{"formula": "lithium metaaluminate", "sg": "R3m, No. 160", "xc": "DFT (PBE)", "static dielectric constant": 10}
{"formula": "ZrSi2O6", "sg": "C222, No. 21", "xc": "DFT (PBEsol)", "remark": "doubtful", "reciprocal of the direction-averaged inverse hole effective mass [m0]": 1.892}
{"formula": "Cu2ZnSnO4", "sg": "P4mm, No. 99", "xc": "PBE+D3(BJ)", "DOS near E_F (about ±0.2 eV) [states/eV per atom]": 0.303}
{"formula": "NbTi3C4", "sg": "R-3m", "case": "+2% biaxial strain in the (0001) plane", "xc": "GFN1-xTB (tight binding)", "average volume per atom [Å3/atom]": 10}
{"formula": "ZnCdP2S6", "case": "2D sheet, strained -2% along both in-plane axes", "xc": "DFT (PBE)", "calculated VBM–CBM gap [eV]": 2.3}
{"formula": "SrSnO2", "sg": "P21/m, No. 11", "xc": "DFT-LDA", "transverse acoustic velocity v_T in polycrystalline form [km s⁻¹]": 1.732, "θ_D from elastic constants [K]": 217.3}
{"formula": "InGaAsP", "sg": "Pmm2, No. 25", "xc": "HSEsol", "calculated direct band gap [eV]": 1.062}
{"formula": "Y2ScGaN4", "sg": "R-3m", "case": "-1.5% uniaxial strain along [1-100]", "xc": "DFT (r2SCAN)", "remark": "doubtful", "electron effective mass m* [m0]": 0.37}
{"formula": "monoclinic HfO2", "sg": "P21/c", "xc": "GLLB-SC", "calculated direct band gap [eV]": 7.071, "lab value": "smallest direct gap = 5.61 eV (monoclinic, powder, 300 K, diffuse reflectance)"}
{"formula": "Mg6CdZnS8", "sg": "Cmmm, No. 65", "xc": "DFT-LDA", "average volume per atom [Å3/atom]": 17}
{"formula": "simple cubic germanium", "xc": "revPBE", "average volume per atom [Å3/atom]": 20, "lab value": "Ge (Fd-3m): volume = 22.63 Å³/atom (diffraction)"}
{"formula": "CSi7", "sg": "P3m1", "case": "at 3 GPa", "xc": "DFT (PBEsol)", "unit cell dimension a [Å]": 3.592, "c [Å]": 12.12, "mass per unit volume [g/cm³]": 2.557, "average nearest-neighbor distance [Å]": 2.160, "shortest Si nearest-neighbour distance [Å]": 1.910, "longest center-to-vertex distance in the Si coordination polyhedron [Å]": 2.334}
{"formula": "ZrSnS4", "case": "2D sheet", "xc": "PET-MAD-S 1.6 (machine-learned potential)", "lowest optical phonon frequency at Γ (imaginary shown as negative) [1/cm]": 56.59}
{"formula": "Cu", "sg": "Fm-3m", "xc": "WC", "DOS near E_F (about ±0.2 eV) [states/eV per atom]": 0.302, "average Fermi velocity [10⁵ m/s]": 10.77}
{"formula": "hcp metallic lithium", "sg": "P63/mmc, No. 194", "case": "strained +5.4% in shear between [11-20] and [1-100]", "xc": "PET-OMat-S (machine-learned potential)", "energy difference ΔE with respect to the unstrained lattice [meV per atom]": 0.311, "tangential stress [GPa]": 0.152}
{"formula": "t-tellurium", "xc": "DFT (PBE)", "remark": "doubtful", "average nearest-neighbor distance [Å]": 2.885}